First-principles data

* hexagonal sodium beryllium arsenide NaBeAs (P63/mmc), neutral native arsenic interstitial, 54-atom supercell, elemental reference states: r²SCAN energy of formation 1.81 eV
* MgHg3Se4 (I-42m), In substituting for Hg (site 1 of 2), 1 in 12: PBEsol substitution energy -0.35 eV
* orthorhombic scandium indium aluminum nitride Sc3In2AlN6 (Pmm2), neutral indium vacancy defect (site 1 of 2), 48-atom supercell, elemental reference states: BEEF-vdW (remark: doubtful: it includes the strain energy of another functional's geometry) energy of formation 3.63 eV
* rhombohedral manganese iron silicide Mn3FeSi4 (R3), neutral iron vacancy defect, periodic cell with 32 atoms: rSCAN density of states within about 0.4 eV of the Fermi energy 0.436 states/eV per atom, spin polarization P close to the Fermi level -40.73 %, total spin magnetic moment of the cell 26.91 Bohr magnetons, maximum local spin moment 2.463 Bohr magnetons
* Zr5Ga3 intermetallic, (101) slab, ca. 7 Å thick, outermost gallium exchanged for aluminum: HSE12s vacuum work function 3.77 eV
* ZrSSe (P2/m), sheet, 2 layers: rVV10 ionization potential (IP) 5.98 eV
* tetragonal Ca2ZrPd9 intermetallic (P4/mmm): PBEsol density of states within about 0.4 eV of the Fermi energy 0.690 states/eV per atom
* Al (Fm-3m): EAM (force field) cell volume per atom 16.4 Å^3/atom [experiment: volume = 16.60 Å³/atom (diffraction)]